* CrCuS2 in R3m, No. 160: r²SCAN net spin moment 0.00 μ_B/atom
* BaFe2O4 in Cmc21: r2SCAN+U volume per atom 15.6 Å^3/atom [measured: volume = 15.47 Å³/atom (diffraction)]
* CrOF in Pmmn, No. 59: derived from the RPA on the spins' coupling (on r2SCAN+U's orbitals) (remark: too small to rank the orders) RPA energy of the ferromagnetic state relative to the most stable antiparallel order 0.9 meV per magnetic atom
* O'3-NiNaO2 in C2/m, No. 12: r2SCAN+U shear elastic modulus 80.6 GPa, elastic modulus 199 GPa
* PtCaSi3 in I4mm, No. 107: r²SCAN γ at τ_max 26 %, peak shear stress of the perfect crystal on (001) along the a axis 13.38 GPa
* Mn6Si2B in P-62m, No. 189: r²SCAN volume per atom 11.9 Å^3/atom
* Pd2LaSb2 in P4/nmm, No. 129, (1 1 2) slab: r²SCAN vacuum work function 4.12 eV
* La6TaO12 in R-3: r²SCAN theoretical band gap E_g 0.00 eV